Computed values

| crystal | space group | case | theory | volume [Å³/atom] | experimental value |
|---|---|---|---|---|---|
| beta-Ta₂H | C222 | - | HSE | 13 | - |
| Pt2Au | Fd-3m | - | r2SCAN+rVV10 | 17 | - |
| Ti₂Hg intermetallic | I4/mmm | - | PET-OMAD-S (machine-learned potential) | 18 | - |
| Hg3Zn3Se4Te2 | Cm | - | Stillinger-Weber (force field) | 27 | - |
| YbCd2Sb2 | P-3m1 | - | MACE-MPA-0 (machine-learned potential) | 29 | - |
| barium calcium tantalum oxide BaCa₂Ta₂O₈ | R3m | - | WC | 15 | - |
| bismuth scandium aluminum oxide Bi₂ScAlO₆ | R3 | biaxial ε_∥ = +0.75%, (0001) plane | DFT-LDA | 12 | - |
| WRh₃ intermetallic | P6₃/mmc | - | HSE | 14 | volume = 14.00 Å³/atom (diffraction) |
| wurtzite BeSe | P63mc | - | PET-OMAD-S (machine-learned potential) | 17 | - |
| IrPSe | P2₁3 | - | HSEsol+SOC | 16 | - |
| magnesium cadmium sulfide Mg₂Cd₃S₅ | R3̄m | - | r2SCAN+SOC | 19 | - |
| barium calcium telluride BaCa₃Te₄ | Cmmm | - | r2SCAN+rVV10 | 35 | - |